Calculated properties

Compound  Space group  experiment  Theory  Remark  Longitudinal speed of sound in a polycrystal [km/s]  Transverse speed of sound in a polycrystal [km/s]  Elastic Debye temperature [K]
Sc2SbTe  No. 160  -  DFT (PBEsol)  -  4.577  2.568  292.0
LiZrPdIn  No. 216  -  PET-OMAD-S (machine-learned potential)  -  4.702  2.509  324.9
ordered TaAl0.25Ga0.75B  No. 8  -  DFT (PBEsol)  doubtful: it relaxed to a cell whose proportions differ from the given one's by over 8%  5.684  3.279  468.8
BeMgZn2S4  No. 111  -  DFT (PBEsol)  -  6.092  3.186  400.4
Sc4CuAg3  Im-3m  -  DFT (PBEsol)  -  4.678  2.303  289.9
Cu7Ga  Fm-3m  -  GFN1-xTB (tight binding)  -  3.576  1.621  223.4
BaZnAsF  No. 129  Debye temperature = 292 K (polycrystal, calorimetric, T^3 term of the low-temperature specific heat)  DFT (PBEsol)  -  3.808  1.949  236.8
CoGeSi  No. 216  -  MACE-MPA-0 (machine-learned potential)  -  5.954  2.782  386.7
NaLi5O6  No. 8  -  DFT (PBEsol)  -  6.508  3.466  545.5
cubic perovskite BaNbO3  No. 221  -  PET-OMAD-S (machine-learned potential)  -  6.634  3.660  508.9
Mg2Zn3CdSe6  P1  -  DFT (r2SCAN)  -  4.300  2.157  246.7
Y4Te3SeF4  Cm  -  DFT (PBEsol)  -  4.201  2.111  248.2